Simulation summary

MACE-MPA-0 (machine-learned potential) run on In₂Cu₂AgNi₃ (No. 160) finished: E_f = 0.03 eV per atom
optPBE-vdW run on Cd₂GeO₄ (No. 55) finished: E_f = -1.46 eV per atom
MS-PBEl run on ZrNb2SiC4 (P3m1) finished: E_f = 0.01 eV per atom
LDA run on Pb₄Pd₇NiHf₄ (No. 215) (remark: doubtful: it includes the strain energy of another functional's geometry) finished: E_f = -0.45 eV per atom
PBEsol run on Au₂Ti₂C (No. 166) finished: E_f = -0.61 eV per atom
SevenNet-l3i5 (machine-learned potential) run on NiCo₂Ti (No. 119) finished: E_f = -0.33 eV per atom
RPA@r²SCAN run on BiTe (No. 216) finished: E_f = 0.35 eV per atom [measured: BiTe (P-3m1): formation enthalpy = -34 kJ/mol (298 K, EMF of concentration cells)]
HSE06 run on Ir₆Hf₃TiY₂ (No. 71) finished: E_f = -0.95 eV per atom